First-principles data

Ga2Te5 (space group I4/m) (+2.4% shear strain between [001] and [110]) was studied in LDA, where its calculated band gap equals 0.93 eV. Experiment gives Ga2Te5 (I4/m) a smallest direct gap of 1.36 eV (film, optical absorption corrected for scattering).

Within SevenNet-l3i5 (machine-learned potential), monoclinic BiO$_4$V is found to have a lowest optical phonon at the zone centre (negative if imaginary) of 57.39 cm⁻¹.

HfAlSe (space group P4/nmm) (on the lattice of HfGaSe) was studied in r2SCAN (remark: doubtful: two programs disagree under PBEsol), where its resistivity times mean free path, ρλ (along c) equals 62.69 10⁻¹⁶ Ω m².

Within rVV10, Ag$_2$I$_6$Te (space group P$\bar{3}$1m) is found to have a formation energy of -0.50 eV/atom.

palladium selenate (PdSeO$_4$) (space group C2/c) was studied in HSE06, where its calculated band gap equals 3.33 eV.

Ba$_3$N$_2$OZn (space group P4/mmm) was studied in revTPSS, where its formation energy equals -1.06 eV/atom.

Within HSE06, LaO$_6$PtSb (space group P312) is found to have a calculated smallest direct gap of 4.323 eV.

Within r2SCAN, L12-ordered CoNi$_3$ is found to have a spin polarisation near the Fermi level of -76.33 % and a largest spin moment on one atom of 1.947 μB. As measured, CoNi3 (alloy, Fm-3m) has an ordered moment of 1.9 μB (for Co, neutron diffuse scattering).

Within PBEsol, Ca$_2$MgS$_3$ (space group Immm) (remark: doubtful) is found to have an electron effective mass of 0.42 m_e.

C$_4$Fe$_4$LaSr$_3$ (space group I4mm) was studied in PBEsol, where its bulk modulus equals 63 GPa.

Within r2SCAN+D3(BJ), Br$_6$K$_2$LaRb (space group R3) (remark: doubtful: it includes the strain energy of another functional's geometry) is found to have a formation energy of -2.27 eV/atom.

Al$_2$CuIr (space group Fm$\bar{3}$m) was studied in PET-OMat-S (machine-learned potential), where its shear modulus (Hill average) equals 46.66 GPa, its Young's modulus (Hill average) equals 128.1 GPa, its elastic constant C11 equals 186.6 GPa, its elastic constant C12 equals 158.4 GPa, its elastic constant C44 equals 97.85 GPa and its Poisson's ratio (Hill average) equals 0.373.

TiSn3C4 (space group R3m) was studied in SCAN+rVV10, where its hole mass (harmonic mean over directions) equals 0.439 m_e.

K2NiF4-type rubidium tetrafluorozincate was studied in GW (G₀W₀@HSE06), where its calculated smallest direct gap equals 9.849 eV.

Within PET-MAD-S 1.6 (machine-learned potential), N$_2$ScY (space group R3m) is found to have a lowest optical phonon at the zone centre (negative if imaginary) of 70.62 cm⁻¹.

Within PBEsol, CdIrSr$_2$ (space group Cm) (biaxial ε$_∥$ = +0.75%, (001) plane) is found to have a lowest optical phonon at the zone centre (negative if imaginary) of 78.96 cm⁻¹.

Within PBEsol, MoTiV$_2$ (space group Fm$\bar{3}$m) is found to have a volume of 14.2 Å³/atom.

Within PBEsol, Si4GeSn3 (space group R3) is found to have a lowest optical phonon at the zone centre (negative if imaginary) of 56.08 cm⁻¹.

Within r2SCAN+rVV10+SOC, MoTa (space group Amm2) is found to have a density of states within about 0.2 eV of the Fermi level of 0.773 states/eV per atom.

Within r2SCAN, AgAu$_2$Cu (space group Cmmm) is found to have a resistivity at 300 K of 3.9 μΩ cm.

Within PBEsol, Y$_{2}$MnFe$_{3}$Al$_{4}$C$_{2}$ (space group Fmmm) is found to have a density of 5.480 g/cm³, a mean distance to the nearest neighbour of 2.213 Å, a lattice constant a of 7.673 Å, a lattice constant b of 7.691 Å, a lattice constant c of 10.93 Å and a mean distance from Mn to its 2 nearest neighbours of 1.913 Å.

Within r2SCAN+D3(BJ), 4H-tin disulfide (space group P6$_3$mc) (biaxial ε$_∥$ = +1%, (0001) plane) is found to have an energy relative to the unstrained cell of 2.209 meV/atom and a mean in-plane stress, positive in tension of 1.555 GPa.

MgCd3S4 (space group P-43m) was studied in B3PW91, where its calculated smallest direct gap equals 2.988 eV.

CInTi$_3$ (space group Cmmm) was studied in HSE06, where its density of states within about 0.2 eV of the Fermi level equals 0.386 states/eV per atom.